Calculated properties

Ga2BeTe4 in I-4, no. 82 (-1% (001) biaxial strain) was studied in GLLB-SC, where its hole mass (harmonic mean over directions) equals 0.266 m_e. Ca3GeO5 in P-43m, no. 215 (-1.5% (001) biaxial strain) was studied in r²SCAN (remark: doubtful), where its hole mass (harmonic mean over directions) equals 1.989 m_e. Within BEEF-vdW, Na2BeSiTeSe3 in P1, no. 1 is found to have a hole mass (harmonic mean over directions) of 0.509 m_e. Within rev-vdW-DF2, C4H10N4O2 in P-1, no. 2 (at p = 4 GPa) (remark: doubtful) is found to have a hole mass (harmonic mean over directions) of 6.564 m_e. C4H6 in C2/m was studied in OFR2 (remark: doubtful), where its hole mass (harmonic mean over directions) equals 1.406 m_e. SnHfSr2O6 in C2/m, no. 12 was studied in r²SCAN-L (remark: doubtful), where its hole mass (harmonic mean over directions) equals 2.106 m_e. ordered Cs0.5Rb0.5AgS0.5Se0.5 in Amm2, no. 38 was studied in GGA-PBEsol (remark: doubtful), where its hole mass (harmonic mean over directions) equals 1.233 m_e. ordered K0.4Na0.6Br in C2/m, no. 12 was studied in GGA-PBEsol (remark: doubtful), where its hole mass (harmonic mean over directions) equals 1.255 m_e. In2GaBNP3 in P1 (+1% biaxial strain in the (010) plane) was studied in r²SCAN, where its hole mass (harmonic mean over directions) equals 0.177 m_e, its energy relative to the unstrained cell equals 2.114 meV/atom and its mean in-plane stress, positive in tension equals 2.002 GPa. Within mTASK, Cs3H2F in P-3m1 (remark: doubtful) is found to have a hole mass (harmonic mean over directions) of 2.551 m_e. C13H11Br2N2Sb in Cm (-1% biaxial strain in the (001) plane) was studied in GGA-PBEsol (remark: doubtful: the cell may not be fully relaxed), where its hole mass (harmonic mean over directions) equals 5.618 m_e. Within GGA-PBEsol, CaSc2Te4 in I422 is found to have a hole mass (harmonic mean over directions) of 0.634 m_e. Within rev-vdW-DF2, 3R-MoS2 in R3m, no. 160 is found to have a hole mass (harmonic mean over directions) of 0.751 m_e. In the lab, MoS2 (2H, P63/mmc) shows a hole mass of 0.8 m_e (in the basal plane, 20 K, ARPES). V2Bi5O12 in C2/m (spins ferromagnetic) was studied in r²SCAN, where its hole mass (harmonic mean over directions) equals 1.360 m_e and its largest spin moment on one atom equals 0.541 μB. SnZr2S6 in P-3m1, no. 164 was studied in r²SCAN+D3(BJ), where its hole mass (harmonic mean over directions) equals 0.852 m_e. AuLi3I4 in Amm2, no. 38 was studied in PBEsol+U, where its hole mass (harmonic mean over directions) equals 0.666 m_e. Within MS2, InMnGaF6 in P312 is found to have a hole mass (harmonic mean over directions) of 2.796 m_e and a largest spin moment on one atom of 4.496 μB. C4H10Cl2N10Zn in C2/c (at 16 GPa) was studied in rVV10 (remark: doubtful), where its hole mass (harmonic mean over directions) equals 2.613 m_e. BaPb4Se5 in Immm was studied in SCAN (remark: doubtful), where its hole mass (harmonic mean over directions) equals 0.265 m_e. Within TASK, Ga2B2P3Sb in R3m, no. 160 is found to have a hole mass (harmonic mean over directions) of 0.221 m_e. Within LDA, SeS in P1, no. 1 (+2% (001) biaxial strain) (remark: doubtful) is found to have a hole mass (harmonic mean over directions) of 0.910 m_e. Within SCAN+rVV10, trirutile-type Ta2MgO6 is found to have a hole mass (harmonic mean over directions) of 1.972 m_e. Within r²SCAN, AgLuCa2Te4 in P2/m, no. 10 is found to have a hole mass (harmonic mean over directions) of 0.459 m_e, a shear modulus (Hill average) of 23.42 GPa, a Young's modulus (Hill average) of 60.17 GPa, a Poisson's ratio (Hill average) of 0.284 and a longitudinal speed of sound in a polycrystal of 3.610 km/s. ordered Mg0.5Cd0.5CN2 in R-3m, no. 166 was studied in WC, where its hole mass (harmonic mean over directions) equals 1.230 m_e. InAgOS in P2_1/c, no. 14 was studied in r²SCAN (remark: doubtful), where its hole mass (harmonic mean over directions) equals 1.421 m_e and its median energy of the optical transitions equals 5.422 eV. C6H8Al2O4 in P-1, no. 2 was studied in TM (remark: doubtful), where its hole mass (harmonic mean over directions) equals 1.275 m_e. Cs2SI2Br4 in I4/mmm, no. 139 was studied in WC (remark: doubtful), where its hole mass (harmonic mean over directions) equals 1.006 m_e. TiO2 in Ama2, no. 40 (same cell size and shape as GeO2) was studied in optB88-vdW, where its hole mass (harmonic mean over directions) equals 2.463 m_e. Experiment gives unstrained TiO2 (anatase, I41/amd) a hole mass of 0.8 m_e. ordered In0.8Al0.2As in Cm, no. 8 was studied in r²SCAN, where its hole mass (harmonic mean over directions) equals 0.090 m_e. Within LDA, Kr in Fm-3m (at 1.5 GPa) (remark: doubtful) is found to have a hole mass (harmonic mean over directions) of 1.478 m_e. monoclinic AgCNS (-0.5% (100) biaxial strain) was studied in r²SCAN, where its hole mass (harmonic mean over directions) equals 1.354 m_e, its energy relative to the unstrained cell equals 0.086 meV/atom and its mean in-plane stress, positive in tension equals -0.080 GPa. CuPS3 in P4_2/mnm, no. 136 (at p = 1 GPa) was studied in LDA, where its hole mass (harmonic mean over directions) equals 1.165 m_e.